Computed values

- P2SrZn2 (C2/m, #12): PET-OMat-S (machine-learned potential) volume 20.9 Å^3/atom
- AsO4Sb (P21/m, #11): SevenNet-0+D3(BJ) (machine-learned potential) volume 14.9 Å^3/atom [expt.: volume 14.65 Å³/atom (diffraction)]
- ferruccite (BF4Na): DFT-PBE volume 12.9 Å^3/atom [expt.: volume 12.11 Å³/atom (diffraction)]
- AsO10PTa2 (C2, #5): DFT-r2SCAN volume 13.1 Å^3/atom
- Mg7S6SeTeZn (Cm, #8): DFT-PBE volume 24.9 Å^3/atom
- GeMnSn (P4/nmm, #129): DFT-PBE (remark: not the ground state) volume 18.8 Å^3/atom
- HfO4Sn (I41/a, #88): MACE-MPA-0+D3(BJ) (machine-learned potential) volume 11.4 Å^3/atom
- rock salt ClLi (Fm-3m, #225): PET-MAD-S 1.6 (machine-learned potential) volume 16.8 Å^3/atom [expt.: volume 17.00 Å³/atom (diffraction)]
- half-Heusler CuMgSn: PET-MAD-S 1.6 (machine-learned potential) volume 19.7 Å^3/atom [expt.: volume 20.09 Å³/atom (diffraction)]
- Al3Au2Co2In3 (Pm, #6): PET-OMat-S (machine-learned potential) volume 18.1 Å^3/atom
- BaCd4P4Sr (C2/m, #12): PET-MAD-S 1.6 (machine-learned potential) volume 24.9 Å^3/atom
- 2H-Te2W (P63/mmc, #194): optB86b-vdW volume 25.4 Å^3/atom